Computed values

When ScCu (Pm-3m) is measured, a = 3.257 Å (experimental lattice constant quoted from earlier work). At the rev-vdW-DF2 level, CsCl-type ScCu shows a length of lattice vector a of 3.233 Å.
As measured, Na2S2 (P63/mmc) has a = 4.494, c = 10.228 Å (X-ray rotation and powder photographs). According to HSEsol, beta-Na<sub>2</sub>S<sub>2</sub> has a length of lattice vector a of 4.442 Å and a c of 10.106 Å.
In the lab, MnBr2 (P-3m1) shows a = 3.868 Å (CdI2 type). At the revTPSS level, MnBr<sub>2</sub> (P-3m1, trigonal) (remark: it relaxed far from the starting structure) shows a length of lattice vector a of 3.839 Å and a c of 7.887 Å.
When Cs4Ge(P2Se6)2 (Pca21) is measured, a = 14.327, b = 7.62, c = 24.63 Å (293 K, diffraction, on the paper's own axes). At the HSE06+D3 level, Cs<sub>4</sub>Ge(P<sub>2</sub>Se<sub>6</sub>)<sub>2</sub> (Pca2<sub>1</sub>, orthorhombic) shows a length of lattice vector a of 14.113 Å, a cell length b of 7.472 Å and a c of 24.218 Å.
In the lab, Na2Ti2Sb2O (I4/mmm) shows a = 4.16, c = 16.558 Å (anti-K2NiF4 type, 150 K, powder neutron diffraction). According to rVV10, Na<sub>2</sub>Ti<sub>2</sub>Sb<sub>2</sub>O (I4/mmm, tetragonal) has a length of lattice vector a of 4.174 Å and a c of 16.682 Å.
In the lab, CeIr2 (Fd-3m) shows a = 7.581 Å (single crystal, single-crystal X-ray diffraction). At the RPBE level, C15 Laves phase CeIr<sub>2</sub> shows a length of lattice vector a of 7.665 Å.
In the lab, FeGe (P6/mmm) shows a = 4.997 Å (hexagonal). According to vdW-DF-cx, hexagonal FeGe (P6/mmm) has a length of lattice vector a of 4.909 Å and a c of 3.996 Å.
When Li2B4O7 (I41cd) is measured, a = 9.477 Å. At the DFT (LDA) level, Li2B4O7 (I41cd) shows a length of lattice vector a of 9.319 Å and a c of 10.224 Å.